First-principles data

Crystal & Space group & Case & Functional & Remark & Result & experiment \\
\hline
rhombohedral ordered Cd$_{0.4}$Zn$_{0.6}$S$_{0.6}$Se$_{0.4}$ & R3m, No. 160 & uniaxial [0001] strain of +3% & Stillinger-Weber (force field) & - & cell volume per atom 23.3 Å3/atom & - \\
hexagonal SnSSe & P6$_{3}$mc, No. 186 & (0001)-plane biaxial strain: +1.5%, cell clamped out of plane & PBE0@PBE & - & calculated band gap 2.01 eV & SnSSe (alloy, P-3m1): band gap 1.59 eV (nanostructure, diffuse reflectance) \\
rhombohedral ordered YSc$_{0.5}$In$_{0.5}$N$_{2}$ & R3m, No. 160 & - & PET-MAD-S 1.6+D3(BJ) (machine-learned potential) & - & G$_{VRH}$ 108.8 GPa; Young's modulus E in the Hill approximation 269.1 GPa; C11 331.4 GPa; C12 97.00 GPa; C13 83.46 GPa; C33 341.2 GPa & - \\
tetragonal MnRuCo$_{2}$Pt$_{2}$Ni$_{2}$ & P4/mmm, No. 123 & (001) in-plane biaxial strain of -3.6% & GGA-PBE & - & calculated band gap 0.00 eV & - \\
trigonal Al$_{3}$InGa$_{2}$N$_{6}$ & P3m1, No. 156 & at the lattice parameters of Sc$_{3}$InGa$_{2}$N$_{6}$ & GGA-PBEsol & - & mean nearest-neighbour distance 1.997 Å; ⟨d$_{NN}$⟩ (Al site, 4-fold coordination) 2.025 Å & - \\
tetragonal Sr$_{2}$ZrNbO$_{6}$ & P4/m, No. 83 & - & MACE-MPA-0 (machine-learned potential) & without LO-TO splitting & highest Γ-point phonon frequency 621 cm⁻¹ & - \\
cubic InWO$_{3}$ & Pm$\bar{3}$m, No. 221 & initial symmetry R$\bar{3}$c & GGA-PBE & - & energy relative to the Pm$\bar{3}$m phase -1.05 meV/atom & - \\
GeSi13 & R3m & - & GGA-PBEsol & - & cell length a 3.852 Å; cell length c 66.01 Å; volumetric mass density 2.571 g/cm^3; mean nearest-neighbour distance 2.353 Å; distance from germanium to the closest atom in its first coordination shell 2.373 Å; longest Ge bond length in the first coordination shell 2.399 Å & - \\
tetragonal Pb$_{2}$TiTaO$_{6}$ & P4/mmm, No. 123 & - & GGA-PBE & - & electronic density of states near the Fermi level (within about 0.2 eV) 0.280 states/eV per atom & - \\
orthorhombic ordered GaSb$_{0.5}$As$_{0.5}$ & Pmm2, No. 25 & - & r²SCAN & - & calculated band gap 0.00 eV & GaSb0.5As0.5 (alloy, F-43m): band gap 0.81 eV \\
trigonal ordered GaSe$_{0.5}$S$_{0.5}$ & P3m1, No. 156 & P3m1-ordered, unlike-pair fraction 33% & PBE0@PBE & - & calculated band gap 2.53 eV & - \\
hexagonal HfC & P6$_{3}$/mmc, No. 194 & starting prototype: NiAs & GGA-PBEsol & - & volumetric mass density 12.25 g/cm^3; mean nearest-neighbour distance 2.349 Å; cell length a 3.231 Å; cell length c 5.714 Å; smallest separation between any hafnium atom and another atom 2.349 Å & HfC (face-centred cubic, Fm-3m): density 12.7 g/cm³ (theoretical density) \\